First-principles data

Task: estimate the BLYP result for C14 Laves phase HfCr2.
Answer: density of states within about 0.4 eV of the Fermi level 0.892 states/eV per atom

Q: What does r2SCAN+D3(BJ) give for ordered Ga0.5Al0.5N in P3m1?
A: The mean electron mass is 0.25 m_e.

Task: estimate the GW (G₀W₀@PBEsol) result for PbGe3S4 in Pm.
Answer: computed band gap 1.0 eV

Q: What does DFT (PBEsol) give for inverse perovskite lithium barium hydride?
A: The bulk modulus is 42 GPa.

Task: estimate the PBEsol+D3(BJ) result for ordered In0.5Ga0.5S in R3m (remark: without LO-TO splitting).
Answer: top optical phonon 339 cm-1

Task: estimate the EAM (force field) result for W2MoCo in Fm-3m (uniaxial strain ∥ [111]: +0.8%).
Answer: energy relative to the unstrained cell 0.925 meV/atom and uniaxial stress, positive in tension 2.440 GPa

Task: estimate the LAK result for TiWAl in Fmm2 (-1.6% uniaxial strain along [010]).
Answer: density of states within about 0.2 eV of the Fermi level 0.738 states/eV per atom

Q: What does DFT (PBEsol) give for Sc5AlN6 in P31m (same cell size and shape as In5AlN6)?
A: The mean distance to the nearest neighbour is 2.062 Å and the mean distance from the Sc site to its 4 nearest neighbours is 2.143 Å.

Experimentally, AlN (F-43m) has a smallest direct gap of 5.93 eV (film, spectroscopic ellipsometry).
Q: What does HSE06 hybrid DFT give for B1 aluminum nitride (-4.5% (110) biaxial strain)?
A: The computed smallest direct gap is 7.740 eV.

Q: What does PET-MAD-S 1.6 (machine-learned potential) give for Mg10TlAl in C2?
A: The energy of formation is 0.0 eV/atom.

Experiment gives unstrained GaP (F-43m) a volume of 20.24 Å³/atom (diffraction).
Task: estimate the GFN1-xTB (tight binding) result for hexagonal gallium phosphide (-0.5% (0001) biaxial strain).
Answer: volume 22 Å³/atom

Q: What does PBE+D3(BJ) give for cadmium chloride in Fm-3m?
A: The static permittivity is 20.

Q: What does PW91 give for AlBN2 in P3m1?
A: The mean electron mass is 0.50 m_e.

Q: What does DFT (PBE) give for zirconium silicate in Imm2 (shear strain of +2.4% between the [100] and [001] directions)?
A: The energy relative to the unstrained cell is 0.723 meV/atom and the shear stress is 0.422 GPa.

Q: What does r2SCAN meta-GGA give for Y2InGaSe6 in P-3m1?
A: The density is 4.759 g/cm³, the mean distance to the nearest neighbour is 2.771 Å, the lattice constant a is 4.511 Å, the lattice constant c is 16.56 Å and the mean distance from the Y site to its 5 nearest neighbours is 2.721 Å.

Measurements on BaS (Fm-3m) find a = 6.363 Å (cubic) and a density of 4.25 g/cm³ (cubic, 298 K).
Task: estimate the DFT (PBEsol) result for B1 barium sulfide.
Answer: lattice constant a 6.343 Å, density 4.410 g/cm³, mean distance to the nearest neighbour 3.171 Å, shortest distance from S to its first shell of neighbours 3.171 Å and longest distance from S to its first shell of neighbours 3.171 Å